crystal  space group  system  theory  remark  result  experimental value
Cs1 Mn2 P2  I4/mmm, tetragonal  -0.8% biaxial strain in the (001) plane  DFT-PBEsol  -  magnetization M 0.70 μB/atom  -
GaN  P63/mmc  -  PET-MAD-S 1.6+D3(BJ) (machine-learned potential)  -  volume per atom 9.5 A^3/atom  GaN (P63mc): volume = 11.52 Å³/atom (diffraction)
trilithium antimonide (Li3Sb)  Fm-3m, cubic  -  DFT-PBEsol  -  theoretical minimum direct band gap 2.451 eV  Li3Sb (Fm-3m): smallest direct gap = 3.1 eV (film, optical)
Ag1 Cl4 Sb1  C2/m, monoclinic  +2% biaxial strain in the (100) plane  vdW-DF-cx  doubtful  directionally averaged hole effective mass (harmonic mean) 2.148 m0  -
O6 Pb1 Ru2 Sn1  P4/mmm, tetragonal  -  PET-OMat-S (machine-learned potential)  -  C44 47.84 GPa  -
Ba3 Bi1 P1  P-6m2, hexagonal  -  HSE06@PBE  -  theoretical band gap Eg 0.74 eV  -
Nb1 O5 Ta1  Pm, monoclinic  -1% biaxial strain in the (001) plane  DFT-PBEsol  doubtful  directionally averaged hole effective mass (harmonic mean) 2.109 m0  -
moly disulfide (MoS2)  -  2D sheet, +1% uniaxial strain along a shortest lattice vector  DFT-r2SCAN  -  conduction band minimum below the vacuum level 4.42 eV  -